Calculated properties

## Sn$_4$CuAg$_4$Au (space group Pm), biaxially strained by -2% in the (001) plane
DFT-PBEsol results
length of lattice vector a: 5.803 Å
unit cell dimension b: 4.530 Å
c lattice constant: 7.850 Å
crystal density: 9.454 g/cc
mean NN distance: 2.760 Å
shortest Au nearest-neighbour distance: 2.772 Å

## Al$_4$Ga$_2$N$_3$As$_3$ (space group Cm)
DFT-r2SCAN results
length of lattice vector a: 18.63 Å
unit cell dimension b: 3.534 Å
c lattice constant: 6.167 Å
crystal density: 4.446 g/cc
mean NN distance: 2.063 Å
conventional unit cell angle β: 109.0 °

## Al$_5$NiAgRh (space group P3m1), P = 2 GPa
DFT-r2SCAN results
length of lattice vector a: 4.176 Å
c lattice constant: 7.868 Å
crystal density: 5.650 g/cc
mean NN distance: 2.480 Å
shortest Ni nearest-neighbour distance: 2.508 Å
maximum first-shell bond length around nickel: 3.106 Å

## NbLu$_2$LaO$_7$ (space group Cmcm)
DFT-r2SCAN results
length of lattice vector a: 10.51 Å
unit cell dimension b: 7.393 Å
c lattice constant: 7.518 Å
crystal density: 7.890 g/cc
mean NN distance: 2.083 Å

## Mn$_4$MoTi (space group F$\bar{4}$3m)
DFT-r2SCAN results
length of lattice vector a: 6.651 Å
crystal density: 8.210 g/cc
mean NN distance: 2.471 Å

## NbTaTiN$_3$ (space group P3m1)
DFT-r2SCAN results
length of lattice vector a: 3.054 Å
c lattice constant: 7.673 Å
crystal density: 9.745 g/cc
mean NN distance: 2.157 Å
shortest N nearest-neighbour distance: 2.116 Å
maximum first-shell bond length around nitrogen: 2.243 Å

## Ni$_6$CrW (space group Pmm2), -2% uniaxial strain parallel to [010]
DFT-PBEsol results
length of lattice vector a: 4.123 Å
unit cell dimension b: 4.848 Å
c lattice constant: 4.377 Å
crystal density: 11.16 g/cc
mean NN distance: 2.400 Å
shortest Cr nearest-neighbour distance: 2.425 Å

## TiSe$_2$ (space group R$\bar{3}$m), P = 2 GPa
r2SCAN+D3(BJ) results
length of lattice vector a: 3.498 Å
c lattice constant: 19.22 Å
crystal density: 5.035 g/cc
mean NN distance: 2.531 Å
shortest Se nearest-neighbour distance: 2.531 Å
maximum first-shell bond length around selenium: 2.531 Å
experimental value: TiSe2 (hexagonal, P-3m1) at ambient pressure: density 5.26 g/cm³

## A15 SnNb$_3$ (space group Pm$\bar{3}$n)
DFT-r2SCAN results
length of lattice vector a: 5.304 Å
crystal density: 8.845 g/cc
mean NN distance: 2.730 Å
shortest Nb nearest-neighbour distance: 2.652 Å
maximum first-shell bond length around niobium: 3.248 Å
experimental value: a = 5.28 Å (A15, 1.7 um layers in multifilamentary Cu-Sn composite wire), density 8.92 g/cm³

## Sc$_4$Ba$_3$O$_9$ (space group R$\bar{3}$), biaxially strained by -1% in the (0001) plane
DFT-PBEsol results
length of lattice vector a: 5.699 Å
c lattice constant: 23.81 Å
crystal density: 5.473 g/cc
strain perpendicular to the (0001) plane: 0.491 %

## Ni$_2$ZrSi$_2$ (space group I4/mmm), biaxially strained by +1% in the (001) plane
DFT-r2SCAN results
length of lattice vector a: 3.788 Å
c lattice constant: 9.547 Å
crystal density: 6.419 g/cc
mean NN distance: 2.388 Å
shortest Zr nearest-neighbour distance: 2.920 Å
maximum first-shell bond length around zirconium: 3.047 Å
experimental value: unstrained Ni2ZrSi2 (I4/mmm): a = 3.75, c = 9.68 Å (diffraction)

## Sn$_2$C$_3$ (space group R3m), P = 2 GPa
DFT-r2SCAN results
length of lattice vector a: 3.131 Å
c lattice constant: 50.00 Å
crystal density: 6.420 g/cc
mean NN distance: 1.916 Å
avg. 1NN shell distance (Sn site): 2.113 Å

## Al$_5$Co$_4$Ta (space group P4/mmm), biaxially strained by +1% in the (001) plane
DFT-r2SCAN results
length of lattice vector a: 2.856 Å
c lattice constant: 15.24 Å
crystal density: 7.370 g/cc
mean NN distance: 2.495 Å
shortest Al nearest-neighbour distance: 2.452 Å
maximum first-shell bond length around aluminum: 2.463 Å

## C$_6$H$_9$N$_3$S$_2$ (space group P2$_1$), P = 1 GPa
rVV10 results
length of lattice vector a: 5.918 Å
unit cell dimension b: 6.905 Å
c lattice constant: 10.18 Å
crystal density: 1.496 g/cc
mean NN distance: 1.185 Å
shortest C nearest-neighbour distance: 1.084 Å

## NiCo$_5$Fe$_2$ (space group I4/mmm), -3% uniaxial strain parallel to [001]
DFT-PBEsol results
length of lattice vector a: 4.991 Å
c lattice constant: 6.752 Å
crystal density: 9.184 g/cc
mean NN distance: 2.442 Å
shortest Fe nearest-neighbour distance: 2.442 Å
maximum first-shell bond length around iron: 2.495 Å

## Ti2Ru2CoCuAl2 (space group P-4m2), P-4m2 order with 33% unlike pairs
DFT-r2SCAN results
length of lattice vector a: 4.258 Å
c lattice constant: 5.877 Å
crystal density: 7.392 g/cc
mean NN distance: 2.577 Å

## Pt3SeS3Te2 (space group P3m1), P3m1 order with 0% unlike pairs
r2SCAN+D3(BJ) results
length of lattice vector a: 3.750 Å
c lattice constant: 15.33 Å
crystal density: 9.034 g/cc
mean NN distance: 2.508 Å

## In$_2$CoSc$_3$ (space group P4/mmm), P = 10 GPa
DFT-PBEsol results
length of lattice vector a: 3.058 Å
c lattice constant: 11.28 Å
crystal density: 6.667 g/cc
mean NN distance: 2.800 Å
shortest In nearest-neighbour distance: 2.983 Å
maximum first-shell bond length around indium: 3.058 Å

## Al$_7$Cu$_6$Co (space group P2/m), biaxially strained by +1.5% in the (001) plane
DFT-r2SCAN results
length of lattice vector a: 6.666 Å
unit cell dimension b: 2.940 Å
c lattice constant: 9.183 Å
crystal density: 5.850 g/cc
mean NN distance: 2.517 Å
shortest Cu nearest-neighbour distance: 2.530 Å

## Ru$_2$VTi$_3$Si$_4$ (space group Amm2)
DFT-r2SCAN results
length of lattice vector a: 3.830 Å
unit cell dimension b: 8.739 Å
c lattice constant: 8.572 Å
crystal density: 5.891 g/cc
mean NN distance: 2.440 Å
shortest V nearest-neighbour distance: 2.520 Å

## W$_3$TaSe$_8$ (space group Imm2), +1% uniaxial strain parallel to [100]
r2SCAN+D3(BJ) results
length of lattice vector a: 3.374 Å
unit cell dimension b: 25.88 Å
c lattice constant: 5.771 Å
crystal density: 8.993 g/cc
mean NN distance: 2.537 Å
shortest W nearest-neighbour distance: 2.526 Å

## CF$_4$ phase II, P = 2 GPa
HSE06+D3 results
remark: doubtful: the pseudopotential, basis or grid may have caused an error
length of lattice vector a: 8.120 Å
unit cell dimension b: 4.050 Å
c lattice constant: 7.874 Å
crystal density: 2.577 g/cc
volume change: -14.19 %
experimental value: CF4 (C2/c): a = 8.435, b = 4.32, c = 8.48 Å (diffraction, on the paper's own axes)

## Ni$_2$TaAl (space group P4/mmm)
DFT-r2SCAN results
length of lattice vector a: 2.789 Å
c lattice constant: 6.598 Å
crystal density: 10.52 g/cc
mean NN distance: 2.513 Å

## CrO (space group P4$_2$/mmc)
DFT-PBEsol results
length of lattice vector a: 2.824 Å
c lattice constant: 5.434 Å
crystal density: 5.210 g/cc
mean NN distance: 1.959 Å
shortest O nearest-neighbour distance: 1.959 Å
maximum first-shell bond length around oxygen: 1.959 Å